* Ba<sub>2</sub>SrCu<sub>3</sub>O<sub>6</sub> (C2/m, #12), +1.6% isotropic strain within the (100) plane: PET-OMAD-S (machine-learned potential) volume per atom 14 Å3/atom
* MgZnO2 (Cmmm): rigid-ion Morse (force field) volume per atom 12 Å3/atom
* In3AlAs2Sb2 (P3m1): r2SCAN meta-GGA volume per atom 30 Å3/atom
* RbLaO2 (P63/mmc): MACE-MPA-0 (machine-learned potential) volume per atom 20 Å3/atom [measured: RbLaO2 (R-3m): volume = 19.82 Å³/atom (diffraction)]